{"formula": "β-silicon nitride", "sg": "P6₃/m", "xc": "DFT (LDA)", "calculated band gap Eg [eV]": 4.14, "experimental value": "Si3N4 (Fd-3m): band gap = 4.85 eV (powder, soft X-ray emission and absorption)"}